Calculated properties

r²SCAN+D3(BJ) predicts that Mo2Re2SSe7 in Cm has a ΔEf of -0.52 eV atom⁻¹.

r²SCAN+D3(BJ) gives YZnPTe in R-3m a ΔEf of -1.04 eV atom⁻¹.

r²SCAN+D3(BJ) gives InGa2Se3 in C2/m a ΔEf of -0.63 eV atom⁻¹.

DFT-LDA predicts that Sr2ZnAsPO8 in R3m (remark: doubtful: it includes the strain energy of another functional's geometry) has a ΔEf of -2.42 eV atom⁻¹.

SG4 predicts that Sr4PSbICl in P-1 (P-1 order) (remark: doubtful: it includes the strain energy of another functional's geometry) has a ΔEf of -1.42 eV atom⁻¹.

hybrid DFT (HSE06) gives CsNa2As in R-3m a ΔEf of -0.41 eV atom⁻¹.

SevenNet-0 (machine-learned potential) gives Ru2CoNiSi4 in Cmmm a ΔEf of -0.48 eV atom⁻¹.

hybrid DFT (HSE06) predicts that Nb2V2Si4As3P in I4mm has a ΔEf of -0.62 eV atom⁻¹.

DFT (r2SCAN) predicts that CaNi2O3 in Immm has a ΔEf of -1.79 eV atom⁻¹.

DFT (r2SCAN) gives Cr2Ti3Hf2N7 in R3m a ΔEf of -1.57 eV atom⁻¹.

DFT (PBEsol) gives CsCuBr3 in I4/mmm a ΔEf of -1.08 eV atom⁻¹.

PET-OMat-S (machine-learned potential) gives Sc7Pd2Te2 in Imm2 a ΔEf of -0.78 eV atom⁻¹.

rev-vdW-DF2 predicts that SnZnSi2O6 in R3 has a ΔEf of -2.25 eV atom⁻¹.

PBEsol+D3(BJ) gives Ga2Te5 in Cmc21 (remark: doubtful: it includes the strain energy of another functional's geometry) a ΔEf of -0.14 eV atom⁻¹.

TM gives Hf3CrSe8 in P-3m1 (remark: doubtful: it includes the strain energy of another functional's geometry) a ΔEf of -1.13 eV atom⁻¹.

DFT-LDA predicts that LaInAl2O6 in R32 has a ΔEf of -3.09 eV atom⁻¹.

SCAN gives Nb3Cu4 in I4/mmm (remark: doubtful: it includes the strain energy of another functional's geometry) a ΔEf of 0.15 eV atom⁻¹.

hybrid DFT (HSE06) gives WSnS4 in Cm (remark: doubtful: it includes the strain energy of another functional's geometry) a ΔEf of -0.27 eV atom⁻¹.

DFT (PBEsol) gives KGaSe2 in I-42d a ΔEf of -0.90 eV atom⁻¹.

DFT (r2SCAN) predicts that In2Tl2Al3Sb7 in R3m has a ΔEf of -0.13 eV atom⁻¹.

DFT (PBEsol) gives anti-CdCl2-type Cs2O a ΔEf of -1.06 eV atom⁻¹. In the lab, it shows a formation enthalpy of -345.9 kJ/mol (298 K, thermochemical tables).

hybrid DFT (HSE06) gives Cd3HfRh8 in P3m1 a ΔEf of -0.32 eV atom⁻¹.

DFT (r2SCAN) predicts that Ge5STe4 in Imm2 has a ΔEf of -0.03 eV atom⁻¹.

DFT-LDA predicts that Y2CoIr2Rh in C2/m (remark: doubtful: it includes the strain energy of another functional's geometry) has a ΔEf of -0.69 eV atom⁻¹.

MACE-MPA-0 (machine-learned potential) gives HfNb3C3Si in R3m a ΔEf of -0.65 eV atom⁻¹.

hybrid DFT (HSE06) predicts that Mg4Nb2O9 in P321 (P321 order with 50% unlike pairs) has a ΔEf of -2.75 eV atom⁻¹. In experiments on Mg4Nb2O9 (P-3c1), the formation enthalpy is -4424 kJ/mol, or -3.057 eV/atom (powder, DSC heat of reaction of MgO with Nb2O5).

rSCAN gives W3Se2Te4 in P-6m2 (remark: doubtful: it includes the strain energy of another functional's geometry) a ΔEf of -0.23 eV atom⁻¹.

DFT (r2SCAN) gives Mg2Y3Sn in P-3m1 a ΔEf of -0.40 eV atom⁻¹.

HSE06+D3(BJ) gives LaSe5 in Cmcm (remark: doubtful: it includes the strain energy of another functional's geometry) a ΔEf of -0.74 eV atom⁻¹.

MS0 predicts that SiCl2F3I in Cmce (remark: doubtful: it includes the strain energy of another functional's geometry) has a ΔEf of -1.73 eV atom⁻¹.

optB88-vdW gives IrCoNi4Al6 in I4mm a ΔEf of -0.70 eV atom⁻¹.

RPA@r²SCAN gives TiIr2B4 in Immm a ΔEf of -0.48 eV atom⁻¹.